DFT results

| compound | space group | method | remark | result | experiment |
|---|---|---|---|---|---|
| Ag3PSe4 | P-43n | r2SCAN meta-GGA | has imaginary modes | ion-clamped dielectric constant 8.31; ionic part of the relative permittivity 4.90; refractive index (RI) 2.88; Δn 0.000; reflectivity below the band gap 0.235; electronic polarizability 32.4 Å³ per formula unit | - |
| TiCu4Se4 | I-42m | r2SCAN meta-GGA | - | ion-clamped dielectric constant 9.78; ionic part of the relative permittivity 0.92; refractive index (RI) 3.13; Δn 0.035; reflectivity below the band gap 0.266; electronic polarizability 31.6 Å³ per formula unit | - |
| VMgY2O6 | P2_1/c | r2SCAN+U and HSE06 | - | ion-clamped dielectric constant 4.35; ionic part of the relative permittivity 17.0; refractive index (RI) 2.09; Δn 0.031; reflectivity below the band gap 0.124; electronic polarizability 14.0 Å³ per formula unit | - |
| SnZn2GeN4 | Pmn2_1 | r2SCAN meta-GGA | - | ion-clamped dielectric constant 6.29; ionic part of the relative permittivity 4.80; refractive index (RI) 2.51; Δn 0.071; reflectivity below the band gap 0.185; electronic polarizability 15.0 Å³ per formula unit | - |
| MgAl2H8 | P-3m1 | HSE06 hybrid DFT | - | ion-clamped dielectric constant 2.88; refractive index (RI) 1.70; Δn 0.038; reflectivity below the band gap 0.067; electronic polarizability 12.3 Å³ per formula unit | - |
| SnBi3Ag3S8 | R-3m | HSE06 hybrid DFT | - | ion-clamped dielectric constant 11.3; refractive index (RI) 3.36; Δn 0.587; reflectivity below the band gap 0.293; electronic polarizability 64.5 Å³ per formula unit | - |
| Ba2OI2 | Ibam | r2SCAN and r2SCAN+rVV10 | - | ion-clamped dielectric constant 3.72; ionic part of the relative permittivity 5.08; refractive index (RI) 1.93; Δn 0.026; reflectivity below the band gap 0.101; electronic polarizability 20.1 Å³ per formula unit | - |
| PbFCl-type calcium hydride bromide | - | HSE06 hybrid DFT | - | ion-clamped dielectric constant 3.68; refractive index (RI) 1.92; Δn 0.023; reflectivity below the band gap 0.099; electronic polarizability 6.51 Å³ per formula unit | - |
| RuBaF6 | R-3m | HSE06 hybrid DFT | - | ion-clamped dielectric constant 2.57; refractive index (RI) 1.60; Δn 0.048; reflectivity below the band gap 0.054; electronic polarizability 9.57 Å³ per formula unit | - |
| GaInP2S8 | P222 | HSE06 hybrid DFT | - | ion-clamped dielectric constant 3.90; refractive index (RI) 1.97; Δn 0.138; reflectivity below the band gap 0.107; electronic polarizability 37.9 Å³ per formula unit | - |
| Rh2ZrHfSb2 | R3m | r2SCAN meta-GGA | - | ion-clamped dielectric constant 14.8; ionic part of the relative permittivity 6.30; refractive index (RI) 3.85; Δn 0.003; reflectivity below the band gap 0.346; electronic polarizability 24.3 Å³ per formula unit | - |
| pyrochlore iron(III) fluoride | - | r2SCAN+U and HSE06 | - | ion-clamped dielectric constant 2.11; ionic part of the relative permittivity 3.89; refractive index (RI) 1.45; Δn 0.000; reflectivity below the band gap 0.034; electronic polarizability 4.47 Å³ per formula unit | FeF3 (rhombohedral, R-3c): refractive index = 1.54 (single crystal, at 525 nm) |
| CaBiO2F | P21/m | HSE06 hybrid DFT | - | ion-clamped dielectric constant 3.62; refractive index (RI) 1.90; Δn 0.182; reflectivity below the band gap 0.097; electronic polarizability 9.37 Å³ per formula unit | - |
| Sc2P3N7 | P-42_1m | r2SCAN meta-GGA | - | ion-clamped dielectric constant 5.48; ionic part of the relative permittivity 8.75; refractive index (RI) 2.34; Δn 0.076; reflectivity below the band gap 0.161; electronic polarizability 17.8 Å³ per formula unit | - |
| Pb2BO3Br | P321 | HSE06 hybrid DFT | - | ion-clamped dielectric constant 3.85; refractive index (RI) 1.96; Δn 0.003; reflectivity below the band gap 0.106; electronic polarizability 17.0 Å³ per formula unit | - |
| Ni3Ta2Se8 | Pbam | r2SCAN meta-GGA | - | ion-clamped dielectric constant 14.5; ionic part of the relative permittivity 1.78; refractive index (RI) 3.81; Δn 0.527; reflectivity below the band gap 0.342; electronic polarizability 54.9 Å³ per formula unit | - |
| sulvanite (VCu3S4) | - | HSE06 hybrid DFT | - | ion-clamped dielectric constant 5.98; refractive index (RI) 2.44; Δn 0.000; reflectivity below the band gap 0.176; electronic polarizability 23.1 Å³ per formula unit | - |
| PrSbO4 | P2_1/c | r2SCAN meta-GGA | - | ion-clamped dielectric constant 4.15; ionic part of the relative permittivity 11.0; refractive index (RI) 2.04; Δn 0.059; reflectivity below the band gap 0.117; electronic polarizability 9.94 Å³ per formula unit | - |
| PbPdSiP4O14 | P2_1/m | r2SCAN meta-GGA | - | ion-clamped dielectric constant 3.25; ionic part of the relative permittivity 6.42; refractive index (RI) 1.80; Δn 0.107; reflectivity below the band gap 0.082; electronic polarizability 25.7 Å³ per formula unit | - |
| Lu2BaO4 | Fd-3m | HSE06 hybrid DFT | - | ion-clamped dielectric constant 3.53; refractive index (RI) 1.88; Δn 0.000; reflectivity below the band gap 0.093; electronic polarizability 12.8 Å³ per formula unit | - |
| FeTa2F12 | P-1 | r2SCAN+U+rVV10 and HSE06 | - | ion-clamped dielectric constant 2.25; ionic part of the relative permittivity 3.35; refractive index (RI) 1.50; Δn 0.008; reflectivity below the band gap 0.040; electronic polarizability 14.1 Å³ per formula unit | - |
| ScRb2Si4O10F | I4/m | r2SCAN meta-GGA | - | ion-clamped dielectric constant 2.50; ionic part of the relative permittivity 3.70; refractive index (RI) 1.58; Δn 0.028; reflectivity below the band gap 0.051; electronic polarizability 21.2 Å³ per formula unit | - |
| V5Tl3O14 | P31m | r2SCAN meta-GGA | - | ion-clamped dielectric constant 4.96; ionic part of the relative permittivity 18.4; refractive index (RI) 2.23; Δn 0.341; reflectivity below the band gap 0.145; electronic polarizability 46.0 Å³ per formula unit | - |
| Cs2SiAs2 | Ibam | HSE06 hybrid DFT | - | ion-clamped dielectric constant 5.47; refractive index (RI) 2.34; Δn 0.492; reflectivity below the band gap 0.161; electronic polarizability 25.0 Å³ per formula unit | - |
| Y2O2(CN2) (yttrium oxycyanamide) | P-3m1 | HSE06 hybrid DFT | - | ion-clamped dielectric constant 3.64; refractive index (RI) 1.91; Δn 0.281; reflectivity below the band gap 0.098; electronic polarizability 10.9 Å³ per formula unit | - |
| baddeleyite-type hafnia | - | r2SCAN meta-GGA | - | ion-clamped dielectric constant 4.54; ionic part of the relative permittivity 13.1; refractive index (RI) 2.13; Δn 0.083; reflectivity below the band gap 0.130; electronic polarizability 4.47 Å³ per formula unit | HfO2 (monoclinic, P21/c): refractive index = 2.01 (film, at 550 nm, spectroscopic ellipsometry); HfO2 (phase not stated): electronic permittivity = 4 (refractive index squared) |
| K2PbO2 (potassium plumbite) | P-1 | r2SCAN meta-GGA | - | ion-clamped dielectric constant 3.53; ionic part of the relative permittivity 4.10; refractive index (RI) 1.88; Δn 0.113; reflectivity below the band gap 0.093; electronic polarizability 12.3 Å³ per formula unit | - |
| Zn2O10Se2 | P2_1/c | r2SCAN and HSE06 | - | ion-clamped dielectric constant 2.58; refractive index (RI) 1.61; Δn 0.025; reflectivity below the band gap 0.054; electronic polarizability 16.8 Å³ per formula unit; largest ωLO among the polar modes 990 cm^-1 | - |
| Sc2(CN2)3 (scandium carbodiimide) | R-3c | r2SCAN meta-GGA | - | ion-clamped dielectric constant 4.33; ionic part of the relative permittivity 6.90; refractive index (RI) 2.08; Δn 0.713; reflectivity below the band gap 0.123; electronic polarizability 18.6 Å³ per formula unit | - |
| Ta3LaO9 | Pnma | HSE06 hybrid DFT | - | ion-clamped dielectric constant 4.77; refractive index (RI) 2.18; Δn 0.110; reflectivity below the band gap 0.138; electronic polarizability 21.1 Å³ per formula unit | - |
| Al3CoO6 | R3 | HSE06 hybrid DFT | - | ion-clamped dielectric constant 3.83; refractive index (RI) 1.96; Δn 0.009; reflectivity below the band gap 0.105; electronic polarizability 9.87 Å³ per formula unit | - |
| YAlO3 (yttrium orthoaluminate) | Cmcm | r2SCAN meta-GGA | has imaginary modes | ion-clamped dielectric constant 3.31; refractive index (RI) 1.82; Δn 0.006; reflectivity below the band gap 0.084; electronic polarizability 6.64 Å³ per formula unit; largest ωLO among the polar modes 943 cm^-1 | YAlO3 (Pnma): refractive index = 1.95 (298 K, Ce-activated), size of the birefringence = 0.017 (single crystal, at 589 nm); YAlO3 (orthorhombic distorted perovskite (Pbnm), Pnma): electronic permittivity = 3.677 (single crystal, along a, 300 K, spectroscopic ellipsometry) |